Ru2N (P42/mnm) by PET-OMat-S (machine-learned potential) → average volume per atom 12 Å3/atom
tetragonal Li2SrGa2 (I4/mmm) by PET-OMAD-S (machine-learned potential) → average volume per atom 21 Å3/atom
tetragonal FePt2Ni (P4/mmm) by GGA-PBEsol → average volume per atom 13 Å3/atom
InCuO (Cmme) by MACE-MPA-0 (machine-learned potential) → average volume per atom 18 Å3/atom
hexagonal Fe3C2Ge (P6_3/mmc) by GGA-PBEsol → average volume per atom 10 Å3/atom
hcp Ru (P6_3/mmc), at 8 GPa by GGA-PBE → average volume per atom 13 Å3/atom [measured: Ru (P63/mmc) at ambient pressure: volume = 13.55 Å³/atom (diffraction)]
monoclinic RuNi3Si4 (Pm), -0.5% biaxial strain in the (001) plane by CHGNet 0.3.0 (machine-learned potential) → average volume per atom 13 Å3/atom
γ-SnF2 (P41212), +4.5% uniaxial strain along [001] by GGA-PBEsol → average volume per atom 18 Å3/atom [measured: unstrained SnF2 (P212121): volume = 18.11 Å³/atom (diffraction)]
hexagonal Ti7Nb2 (P-6m2), +0.8% uniaxial strain along [0001] by GGA-PBE → average volume per atom 17 Å3/atom
orthorhombic InS by PET-MAD-S 1.6 (machine-learned potential) → average volume per atom 25 Å3/atom [measured: volume = 23.29 Å³/atom (diffraction)]
trigonal V6BiN2 (P312) by PW91 → average volume per atom 14 Å3/atom
orthorhombic YIn2GaSb4 (Pmm2) by GGA-PBE → average volume per atom 28 Å3/atom
Rb2NaFeF6 elpasolite by GGA-PBEsol → average volume per atom 15 Å3/atom [measured: volume = 15.15 Å³/atom (293 K, diffraction)]
monoclinic In2GaSb3 (Cc) by GGA-PBE → average volume per atom 34 Å3/atom
α-TiNBr, +0.75% biaxial strain in the (001) plane by DFT-LDA → average volume per atom 17 Å3/atom [measured: unstrained TiNBr (Pmmn): volume = 18.26 Å³/atom (diffraction)]
SnSi3 (P3m1) by GFN1-xTB (tight binding) → average volume per atom 24 Å3/atom
orthorhombic TiGe3O8 (Cmmm) by MACE-MPA-0 (machine-learned potential) → average volume per atom 10 Å3/atom
FeB-type HfSi (Pnma) by PET-OMAD-S (machine-learned potential) → average volume per atom 17 Å3/atom [measured: volume = 16.97 Å³/atom (diffraction)]
rhombohedral GaAlO3 (R32), R32 order with 75% unlike pairs by SevenNet-l3i5 (machine-learned potential) → average volume per atom 9 Å3/atom
TiPO4 (Cmcm) by GGA-PBE → average volume per atom 11 Å3/atom [measured: volume = 11.09 Å³/atom (diffraction)]
orthorhombic In2Al2P3Sb (Amm2) by vdW-DF-cx → average volume per atom 25 Å3/atom
cubic Ba2ZrTiO6 (Fm-3m), +3% uniaxial strain along [001] by rigid-ion Morse (force field) → average volume per atom 14 Å3/atom
Zr2TaNbN4 (P2/m), at 8 GPa by PET-OMAD-S (machine-learned potential) → average volume per atom 11 Å3/atom
orthorhombic NiGe (Pnma), -0.75% biaxial strain in the (001) plane by GGA-PBE → average volume per atom 14 Å3/atom [measured: unstrained NiGe (Pnma): volume = 13.40 Å³/atom (diffraction)]